Simulation summary

Formula; Symmetry; Theory; Remark; Result; experimental value
Ba₂LaNbO₆; P2₁/c, No. 14; r²SCAN; -; volume 16 Å³ per atom; Ba2LaNbO6 (C2/m): volume = 16.10 Å³/atom (diffraction)
TmH2; Fm-3m; r²SCAN; 4f moments left out; net magnetic moment 0.0 μB per atom; -